DFT results

Crystal	Symmetry	Case	Method	Remark	Volume [Å³/atom]	experiment
tetragonal AlKTe2	#84	-1.5% isotropic strain within the (001) plane	hybrid DFT (HSE06)	-	48	-
hexagonal MgPbZn	#194	-	DFT (LDA)	-	21	-
monoclinic CCl3F3Si	#12	-	r²SCAN+D4	-	21	volume 21.24 Å³/atom (diffraction)
Ag8CuBi3	P3m1	-	optB88-vdW	-	21	-
tetragonal CuMg2	#123	-	PET-OMat-S (machine-learned potential)	-	20	CuMg2 (Fddd): volume 18.22 Å³/atom (diffraction)
Y4AuHg	P4/mmm	-	SCAN+rVV10	-	27	-
tetragonal HgS4SnZn2	#121	-	DFT (r2SCAN)	-	24	-
monoclinic CdLi2S2Se2Si	#9	+0.75% isotropic strain within the (001) plane	CHGNet 0.3.0 (machine-learned potential)	-	23	-
HgCu5	P-62m	-	BEEF-vdW	-	14	-
orthorhombic ordered Al0.5Ga0.5B2	#71	-	AM05	-	9	-
monoclinic C6Ti2V3W	#12	-	SevenNet-0 (machine-learned potential)	-	10	-
trigonal Re3S4Se4Ti	#156	-	rVV10	-	20	-
Nb4Mo3Ni2	P-3m1	-	DFT (PBEsol)	-	15	-
wurtzite SZn	#186	-	hybrid DFT (HSE06)	-	20	volume 19.81 Å³/atom (diffraction)
rhombohedral BiCaLaO6Zr	#146	-	SevenNet-0 (machine-learned potential)	-	16	-
orthorhombic N	#71	at 1.5 GPa	HSE06+D3	doubtful: two programs disagree under rev-vdW-DF2	17	-
A15 PdV3	-	-	DFT (PBEsol)	-	13	volume 14.07 Å³/atom (diffraction)
orthorhombic Ba3Ni2O5	#71	-	DFT (r2SCAN)	-	16	-
hexagonal AgBaSb	#187	-	DFT (PBEsol)	-	31	AgBaSb (P63/mmc): volume 30.99 Å³/atom (diffraction)
orthorhombic AlCu3Nb	#63	under uniaxial strain of -1.5% in the [001] direction	PET-OMAD-S (machine-learned potential)	-	13	-
monoclinic Mg6S7Se2TeZn4	#6	-	DFT (PBEsol)	-	23	-
PdCo2PtGe2	Amm2	at 1.5 GPa	DFT (PBEsol)	-	13	-
tetragonal AgLuS2	#109	-	hybrid DFT (HSE06)	-	21	-
hexagonal CdTe	#194	at 4 GPa	PET-MAD-S 1.6 (machine-learned potential)	-	31	CdTe (F-43m) at ambient pressure: volume 34.01 Å³/atom (diffraction)
cubic Cu3V	#221	-	hybrid DFT (HSE06)	-	13	-
hexagonal Nb3ReS8	#187	-	rev-vdW-DF2	-	19	-
Hf5Fe4Au	P4/mmm	-	MACE-MPA-0 (machine-learned potential)	-	16	-
MgGa6Al	P4/mmm	at 10 GPa	OFR2	-	15	-
tetragonal PtZn3	#139	-	DFT (PBEsol)	-	14	-
rhombohedral MoN4Ti3	#166	+1% isotropic strain within the (0001) plane	MACE-MPA-0 (machine-learned potential)	-	10	-
monoclinic C2N4O4Te3	#15	under uniaxial strain of -2.4% in the [010] direction	rVV10	-	17	-
orthorhombic Al2B2BaO7	#63	-	DFT (PBEsol)	-	12	-